Calculated properties

Q: What does DFT-PBEsol give for the (11-20) surface of ScInAlN3 in P3m1 (6.2 Å film)?
A: The ionization energy is 4.48 eV.

Q: What does DFT-PBE give for the (11-20) surface of TiSi3C4 in P3m1 (7.8 Å film)?
A: The ionization energy is 4.83 eV.

Task: estimate the AM05 result for a (0 1 0)-oriented As2Ga3Sb surface in #44 (18.8 Å thick film).
Answer: ionization energy 4.49 eV

Q: What does PBE+D3(BJ) give for a two-dimensional structure of BiSb3Te6 in #6 (2 layers thick)?
A: The ionization energy is 4.74 eV.

Task: estimate the DFT (LDA) result for a two-dimensional structure of BiSSe2Y in #160 (layer number N = 1) (remark: doubtful).
Answer: ionization energy 5.80 eV

Task: estimate the DFT-PBEsol result for a (110)-oriented film of HgS (with a thickness of about 10 Å).
Answer: ionization energy 5.51 eV

Task: estimate the DFT-PBE result for a (11-20)-oriented CaCd2P2 surface in #164 (6.4 Å thick film).
Answer: ionization energy 4.46 eV

Task: estimate the DFT-PBEsol result for a (0 1 0)-oriented Al4As5Ga surface in #8 (4.0 Å thick film).
Answer: ionization energy 5.58 eV

Q: What does DFT-HSE06 give for a (1 1 0)-oriented TeZn surface (4.3 Å thick film)?
A: The ionization energy is 5.85 eV.
As measured, it has an ionisation energy of 5.75 eV ((110) face).

Task: estimate the r2SCAN+D3(BJ) result for a (11-20)-oriented SeTeZn2 surface in #156 (4.2 Å thick film).
Answer: ionization energy 6.04 eV

Q: What does LAK give for the (110) surface of zinc-blende GaP in F-43m (7.7 Å film)?
A: The ionization energy is 5.77 eV.
Measurements on it find an ionisation energy of 6.01 eV ((110) face).

Q: What does DFT-PBEsol give for a (11-20)-oriented CGeSn2 surface in #156 (3.9 Å thick film)?
A: The ionization energy is 4.13 eV.

Q: What does DFT-r2SCAN give for a (0 0 1)-oriented monoclinic wolframite NbO4Sc surface (5.1 Å thick film)?
A: The ionization energy is 7.11 eV.

Task: estimate the optB88-vdW result for a two-dimensional structure of MoSSe in #186 (3 layers thick) (remark: doubtful).
Answer: ionization energy 4.12 eV

Task: estimate the DFT-r2SCAN result for a (0001)-oriented hexagonal Na3Sb surface in #194 (19.1 Å thick film).
Answer: ionization energy 2.89 eV
In experiments on Na3Sb (P63/mmc), the ionisation energy is 3.1 eV (film, photoelectric threshold energy, photoemission threshold).

Q: What does HSE06@PBE give for a (0 1 0)-oriented Ge2SeSn2Te3 surface in #8 (6.5 Å thick film)?
A: The ionization energy is 5.00 eV.